Crystal	Space group	System	Theory	Remark	Result	observed
monoclinic ZnSnO3	C2/m, monoclinic	(001) slab, 23.0 Å thick	PBE	-	conduction band minimum below the vacuum level 6.15 eV	-
Ge8S2Te5Se	-	sheet	revTPSS	doubtful: it includes the strain energy of another functional's geometry	formation enthalpy -0.08 eV/atom	-
rhombohedral CdAl	R-3m, rhombohedral	(10-10) slab, 6.0 Å thick	PBEsol	-	work function φ 4.30 eV	-
InBi	P4/nmm	Sn substituting for Bi, 12.5% Sn	PBEsol	-	lattice parameter a 4.848 Å; length of lattice vector c 4.872 Å; ⟨dNN⟩ (dopant site, 4-fold coordination) 3.144 Å; volume change per atom -1.773 %	-
trigonal BaHfS3	P3m1, trigonal	(11-20) slab, 4.4 Å thick	PBE	-	theoretical bandgap 2.81 eV	-
monoclinic Al6PAs3Sb2	Cm, monoclinic	neutral As vacancy (site 2 of 3), 36 atoms per supercell, pure elements as reference	PBE	-	formation energy 3.96 eV	-
cubic MgAg2Cd	Fm-3m, cubic	(110) slab, 7.0 Å thick	r²SCAN	-	work function φ 4.28 eV	-
Nb3W	Fm-3m	In substituting for W, 1 in 8	SevenNet-l3i5 (machine-learned potential)	-	substitutional energy 0.93 eV	-
monoclinic Ta3Nb3AsP5	Cm, monoclinic	-	r²SCAN	-	formation enthalpy -0.99 eV/atom	-
tetragonal Sr2ZrTiO6	I4/m, tetragonal	(100) slab, 11.2 Å thick	r²SCAN+D3(BJ)	doubtful: it includes the strain energy of another functional's geometry	E_surf 1.42 J/m2	-
cubic Co	Fm-3m, cubic	(111) slab, 14.0 Å thick	PBEsol	-	E_surf 2.46 J/m2	Co (Fm-3m): mean surface energy 2.282 J/m² (high temperature, near melting point)
InGaP2	P3m1	neutral Ga-on-In antisite, 36-atom cell	HSEsol	-	theoretical width of the largest electronic gap close to EF 1.404 eV; theoretical occupied-unoccupied gap 1.404 eV	InGaP2 (phase not stated): band gap 1.83 eV (p-type layer in tandem cell)
triclinic Zn4SnGeSi2N8	P1, triclinic	-	PET-OMAD-S (machine-learned potential)	-	Hill-averaged shear modulus GH 91.35 GPa; aggregate Young's modulus Y (VRH) 233.8 GPa; ω_max(Γ) of the simulation cell 835.4 1/cm; enthalpy of mixing ΔH_mix from the Pc end members Zn2GeSiN4 and Zn2SnSiN4 0.765 meV atom⁻¹	-
monoclinic WMoSi4	C2/m, monoclinic	(110) slab, 11.8 Å thick	PBEsol	-	E_surf 2.47 J/m2	-
monoclinic HfTi5N6	C2/m, monoclinic	neutral Ti vacancy (site 2 of 3), supercell of 24 atoms	PBEsol	-	avg. 1NN radial relaxation around the defect (+ outward, − inward) 0.069 Å; displacement d_max of the most displaced host atom 0.084 Å	-
M'-YTaO4	P2/c, monoclinic	(010) slab, 16.6 Å thick	LDA	doubtful: it includes the strain energy of another functional's geometry	E_surf 0.96 J/m2	-
HfZrTi2Ge4Si4	C2	-	PET-OMAD-S (machine-learned potential)	-	volume 15.8 Å³/atom	-
rhombohedral ZrNb3C4	R-3m, rhombohedral	-	PBE	-	volume 11.7 Å³/atom	-
rhombohedral Sn2ZrTiO6	R3m, rhombohedral	substitutional Hf on the Zr site, 1 of 4 replaced	PBE	-	theoretical width of the largest electronic gap close to EF 2.114 eV; theoretical occupied-unoccupied gap 2.114 eV	-
monoclinic Zr3Ge3N8	C2, monoclinic	substitutional Ga on the Ge site (site 2 of 2), 1 of 6 replaced	vdW-DF2	-	total spin magnetic moment of the cell 1 Bohr magnetons; maximum spin magnetic moment on a single atom 0.234 Bohr magnetons	-
GeO2	-	film with its surfaces parallel to the (101) planes, thickness ≈ 7 Å, S substituted for the outermost O	PBE	-	theoretical minimum direct band gap 1.141 eV	-
hexagonal WAl5	P6322, hexagonal	-	LDA	-	density of states N(E) averaged over approximately EF ± 0.4 eV 0.188 states/eV per atom	-
hexagonal LuS	P63/mmc, hexagonal	-	BLYP	doubtful: it includes the strain energy of another functional's geometry	formation enthalpy -1.71 eV/atom	LuS (Fm-3m): formation enthalpy -416.6 kJ/mol (powder, 298 K, Knudsen effusion mass spectrometry with Gibbs-Duhem integration)
rhombohedral TiAl2GaO6	R3, rhombohedral	-	PBE	doubtful	density of states N(E) averaged over approximately EF ± 0.4 eV 0.331 states/eV per atom; spin polarisation near the Fermi level 98.50 %	-
Nb4AlC3	P63/mmc	Si substituting for Al, 25% Si	vdW-DF-cx	-	density of states N(E) averaged over approximately EF ± 0.4 eV 0.338 states/eV per atom	-
Ni	-	film with its surfaces parallel to the (0001) planes, thickness ≈ 12 Å, Co substituted for the outermost Ni	r²SCAN	-	density of states N(E) averaged over approximately EF ± 0.2 eV 1.255 states/eV per atom; spin polarisation near the Fermi level -77.56 %; maximum spin magnetic moment on a single atom 1.973 Bohr magnetons	-
1T-TiSe2	-	-	rev-vdW-DF2	-	density of states N(E) averaged over approximately EF ± 0.2 eV 0.336 states/eV per atom; Fermi-surface average of vF 3.750 10⁵ m/s	-
TiSiO4	P2/c	-	vdW-DF-cx	doubtful: it includes the strain energy of another functional's geometry	formation enthalpy -2.96 eV/atom	-
rhombohedral Sc2O3	R-3c, rhombohedral	substitutional Pb on the Sc site, 3.57% Pb-doped	LDA	-	total spin magnetic moment of the cell 1 Bohr magnetons; maximum spin magnetic moment on a single atom 0.361 Bohr magnetons	-
AlGa3As4	Cm	(010) surface, 7.9 Å film	PBEsol	-	VBM depth below vacuum 5.23 eV	-
B2 ZrRu	Pm-3m	-	PBE	-	volume 17.5 Å³/atom	volume 17.16 Å³/atom (diffraction)
monoclinic Hf3ZrN4Cl4	Cm, monoclinic	-	SevenNet-l3i5+D3(BJ) (machine-learned potential)	without LO-TO splitting	ω_max(Γ) 668 1/cm	-